* wurtzite MgO: DFT-r2SCAN average volume per atom 11.7 Å³ per atom [expt.: MgO (Fm-3m): volume 9.34 Å³/atom (296 K, diffraction)]
* Fe2IrPdNi4 in Pmmm: DFT-PBEsol average volume per atom 11.8 Å³ per atom
* AlGa$_{2}$N$_{3}$ in Cmc2$_{1}$, No. 36, +3.6% uniaxial deformation along [010]: PET-OMat-S+D3(BJ) (machine-learned potential) average volume per atom 11.3 Å³ per atom
* Cd$_{3}$ZnS$_{2}$Se$_{2}$ in I4/mmm, No. 139: PET-OMAD-S (machine-learned potential) average volume per atom 20.2 Å³ per atom
* In$_{2}$GaAs$_{2}$Sb in Cm, No. 8, -0.8% biaxial strain parallel to (100): PET-OMat-S (machine-learned potential) average volume per atom 29.4 Å³ per atom
* AlGa3N2P2 in P3m1, +2.4% biaxial strain in the (0001) plane: PET-OMat-S (machine-learned potential) average volume per atom 16.7 Å³ per atom
* Pb$_{2}$ZrTiO$_{6}$ in P4mm, No. 99: PET-OMat-S (machine-learned potential) average volume per atom 14.3 Å³ per atom
* YTaO$_{4}$ in I$\bar{4}$m2, No. 119, +1.6% biaxial strain parallel to (001): DFT-r2SCAN average volume per atom 14.9 Å³ per atom [expt.: unstrained YTaO4 (P2/c): volume 12.22 Å³/atom (diffraction)]
* Cd$_{3}$HgZn$_{2}$Te$_{6}$ in Cm, No. 8: Stillinger-Weber (force field) average volume per atom 32.0 Å³ per atom
* TiTa$_{4}$NbC$_{6}$ in P3m1, No. 156: PET-OMat-S (machine-learned potential) average volume per atom 11.1 Å³ per atom
* ZrSiO4 in Cmmm: MACE-MPA-0 (machine-learned potential) average volume per atom 10.5 Å³ per atom [expt.: ZrSiO4 (I41/amd): volume 10.90 Å³/atom (diffraction)]
* Mn$_{2}$PtNi$_{5}$ in Cmmm, No. 65: DFT-PBEsol average volume per atom 11.5 Å³ per atom
* HfZr$_{2}$SiO$_{8}$ in Cmm2, No. 35: MACE-MPA-0 (machine-learned potential) average volume per atom 11.7 Å³ per atom
* ordered Cd$_{0.875}$Zn$_{0.125}$S in P3m1, No. 156, +0.8% biaxial strain parallel to (11$\bar{2}$0): DFT (LDA) average volume per atom 23.8 Å³ per atom
* Zn3PSb in Pmm2: DFT-PBEsol average volume per atom 20.6 Å³ per atom
* EuScAl$_{8}$ in C2/m, No. 12, -2.25% uniaxial deformation along [010]: DFT (LDA) average volume per atom 18.8 Å³ per atom